DFT (PBEsol) run on Co2NiCu2 (space group P3m1, No. 156), -0.75% uniaxial strain along [0001] (remark: doubtful) finished: magnetic moment = 0.75 μB per atom
DFT (PBEsol) run on ordered Ge0.2Si0.8C (space group R3m, No. 160) finished: lattice constant a = 2.957 Å, lattice constant c = 43.55 Å, density = 3.701 g/cm³, mean distance to the nearest neighbour = 1.837 Å
PBE+D4 run on Cd2ZnCl6 (space group P-3m1, No. 164), +3% uniaxial strain along [11-20] finished: calculated smallest direct gap = 3.620 eV
HSE06 hybrid DFT run on Sn2OF2 (space group C2/m, No. 12), +1.6% biaxial strain in the (100) plane finished: calculated smallest direct gap = 3.517 eV
HSE06@PBE run on SnGeSSe (space group Pm, No. 6), -2% biaxial strain in the (001) plane finished: calculated smallest direct gap = 0.792 eV
DFT (PBEsol) run on Pt4GeSi (space group C2/m), at 6 GPa finished: longest distance from Si to its first shell of neighbours = 2.479 Å, change in volume = -2.606 %
GFN1-xTB (tight binding) run on h-boron nitride (space group P6_3/mmc, No. 194), +2.4% uniaxial strain along [11-20] finished: energy relative to the unstrained cell = 12.27 meV/atom, uniaxial stress, positive in tension = 17.58 GPa
MACE-MPA-0 (machine-learned potential) run on ordered Si0.5Ge0.3Sn0.2 (space group R3m, No. 160) finished: elastic constant C44 = 28.81 GPa, Poisson's ratio (Hill average) = 0.304, Vickers hardness (empirical estimate) = 4.817 GPa, longitudinal speed of sound in a polycrystal = 5.225 km/s, transverse speed of sound in a polycrystal = 2.775 km/s, elastic Debye temperature = 320.6 K
PBE+U run on Gd3Rh2Ga2 (space group Pbcm, No. 57) finished: magnetic moment = 3.10 μB per atom
GW (G0W0 from PBE) run on 4H-silicon finished: calculated smallest direct gap = 1.886 eV; vs measured: Si (phase not stated): smallest direct gap 3.45 eV (5 K, at Γ point)
DFT (PBEsol) run on LiSbS2 (space group R-3m), +2% uniaxial strain along [11-20], other dimensions held finished: energy relative to the unstrained cell = 2.273 meV/atom, uniaxial stress, positive in tension = 2.022 GPa
DFT (PBE) run on cubic strontium hafnate (space group Pm-3m, No. 221), at 2 GPa (remark: doubtful) finished: hole mass (harmonic mean over directions) = 1.253 m_e
CHGNet 0.3.0 (machine-learned potential) run on TiTaO4 (space group R-3m, No. 166) (remark: without LO-TO splitting) finished: highest zone-center phonon = 564 cm⁻¹
MACE-MPA-0 (machine-learned potential) run on Hf2Rh3Pt3B2 (space group P4mm, No. 99) (remark: without LO-TO splitting) finished: highest zone-center phonon = 627 cm⁻¹
DFT (PBE) run on IrAl5 (space group C2/m) finished: density = 5.923 g/cm³, mean distance to the nearest neighbour = 2.659 Å, lattice constant a = 13.94 Å, lattice constant b = 2.937 Å, lattice constant c = 4.762 Å, β of the conventional cell = 109.7 °
DFT (PBE) run on PtFe (space group Pm-3m) (remark: not the ground state) finished: formation energy = -0.06 eV per atom; vs measured: PtFe (P4/mmm): formation enthalpy -46 kJ/mol, or -0.2384 eV/atom (high-temperature direct synthesis calorimetry)
rev-vdW-DF2 run on SnWSe4 (space group P2/m, No. 10) finished: lattice constant a = 5.798 Å, lattice constant b = 3.587 Å, lattice constant c = 6.929 Å, density = 7.137 g/cm³, mean distance to the nearest neighbour = 2.580 Å, β of the conventional cell = 93.12 °
DFT (PBEsol) run on LiScAs2O7 (space group C2), +1.2% uniaxial strain along [100] finished: hole mass (harmonic mean over directions) = 3.572 m_e, energy relative to the unstrained cell = 0.459 meV/atom, uniaxial stress, positive in tension = 1.097 GPa
r2SCAN meta-GGA run on ordered Ge0.5Si2.5N4 (space group I-4, No. 82), -1% biaxial strain in the (110) plane (remark: doubtful) finished: hole mass (harmonic mean over directions) = 1.360 m_e
rev-vdW-DF2 run on CdI2-type cobalt dibromide, spins alternating (10-11) planes finished: density = 5.196 g/cm³, mean distance to the nearest neighbour = 2.541 Å; vs measured: CoBr2 (hexagonal, P-3m1): density 4.91 g/cm³ (298 K)
r2SCAN meta-GGA run on YScLa2O6 (space group P-3m1, No. 164) finished: calculated band gap = 2.12 eV
DFT (PBE) run on ordered Ga0.5Al1.5O3 (space group R3, No. 146), +2.4% biaxial strain in the (0001) plane, other dimensions held finished: calculated smallest direct gap = 3.959 eV; vs measured: Ga0.5Al1.5O3 (alloy, R-3c): band gap 7.88 eV (film, XPS energy-loss onset)
DFT (PBE) run on Sr2NbSnO6 (space group P4/mmm, No. 123) finished: volume = 13.9 Å³ per atom
DFT (PBEsol) run on FeCoPtNi (space group Pmmm), +1% biaxial strain in the (001) plane finished: density of states within about 0.2 eV of the Fermi level = 0.740 states/eV per atom, spin polarisation near the Fermi level = -46.43 %, largest spin moment on one atom = 2.842 μB, energy relative to the unstrained cell = 2.356 meV/atom, mean in-plane stress, positive in tension = 3.366 GPa